Computed values

[DFT-PBEsol] (0001) ilmenite-type ZnSnO3 surface (space group R-3), 18.7 Å thick layer: calculated lowest direct bandgap = 1.739 eV [lab value: bulk ZnSnO3 (R-3): optical gap = 3.7 eV (at an unstated temperature, by optical absorption)]
[DFT (LDA)] (11-20) MgZnO2 surface (space group P3m1), 8.2 Å thick layer: calculated lowest direct bandgap = 1.927 eV [lab value: MgZnO2 (alloy, P63mc): band gap = 4.5 eV (film)]
[HSE06@PBE] MgSnP2 (space group I-42d), (110) surface, 8.4 Å film: calculated lowest direct bandgap = 1.985 eV
[DFT-PBEsol] (10-10) ZrSiC2 surface (space group P63mc), 11.5 Å thick layer (remark: doubtful: the gap is so narrow that the bands may be crossed or inverted): calculated lowest direct bandgap = 0.339 eV
[DFT-PBE] (100) CaFe2PAs surface (space group I4mm), 3.9 Å thick layer (remark: doubtful: the gap is so narrow that the bands may be crossed or inverted): calculated lowest direct bandgap = 0.086 eV
[HSE06@PBE] orthorhombic tridymite (SiO2) (space group C2221), (110) slab, 4.4 Å thick layer: calculated lowest direct bandgap = 7.340 eV [lab value: bulk SiO2 (P42/mnm): optical gap = 8.75 eV (single crystal, 290 K, optical absorption threshold)]
[PBE+D3(BJ)] MgCdSTe (space group P3m1): calculated lowest direct bandgap = 0.690 eV
[DFT-PBE] (001) alpha-PbF2 surface, 11.7 Å thick layer: calculated lowest direct bandgap = 4.566 eV [lab value: bulk PbF2 (Fm-3m): band gap = 5.84 eV (298 K, reflectance)]
[vdW-DF-cx] alpha-SnS: calculated lowest direct bandgap = 0.749 eV [lab value: smallest direct gap = 1.3 eV (orthorhombic, bulk)]
[HSE06@PBE] cotunnite (PbCl2), (010) slab, 4.5 Å thick layer: calculated lowest direct bandgap = 4.146 eV [lab value: bulk PbCl2 (orthorhombic, Pnma): band gap = 4.88 eV (298 K)]
[DFT-HSE06] TiSiO4 (space group Cmmm): calculated lowest direct bandgap = 2.669 eV
[DFT-PBEsol] (010) In2GaSb3 surface (space group Imm2), 20.3 Å thick layer: calculated lowest direct bandgap = 0.218 eV
[HSE06@PBE] Zn2STe (space group R3m): calculated lowest direct bandgap = 1.136 eV
[HSE06@PBE] Sn2GeS2Se4 (space group Cm), nanosheet, 1L: calculated lowest direct bandgap = 0.988 eV
[DFT-PBEsol] Y2HfGeO7 (space group Cm), (010) surface, 9.3 Å film: calculated lowest direct bandgap = 3.751 eV
[HSE06@PBE] Al2SeS (space group P3m1), nanosheet, N = 2 layers: calculated lowest direct bandgap = 3.330 eV
[revTPSS] (110) c-BN surface, 5.1 Å thick layer: calculated lowest direct bandgap = 3.418 eV [lab value: BN (hexagonal (h-BN), P63/mmc): smallest direct gap = 6.4 eV (film, 300 K, photocurrent spectroscopy)]
[vdW-DF-cx] 2H-AlN: calculated lowest direct bandgap = 4.430 eV [lab value: band gap = 6.2 eV (wurtzite, 300 K, direct)]
[LDA (VWN)] SiH (space group P-3m1), nanosheet, N = 4 layers: calculated lowest direct bandgap = 2.086 eV
[PBE0@PBE] (11-20) HfSiC2 surface (space group R3m), 9.9 Å thick layer: calculated lowest direct bandgap = 2.406 eV
[PBE+D3(BJ)] BiAsN2F2 (space group C2/c), nanosheet, 1L: calculated lowest direct bandgap = 2.333 eV
[DFT-HSE06] BiSbSeTe2 (space group R3m), nanosheet, N = 2 layers: calculated lowest direct bandgap = 0.853 eV
[DFT (LDA)] tetragonal ZrOS (space group P4/nmm), (100) surface, 3.6 Å film: calculated lowest direct bandgap = 1.991 eV
[DFT-PBEsol] (11-20) In5As4Sb surface (space group R3m), 4.4 Å thick layer: calculated lowest direct bandgap = 1.558 eV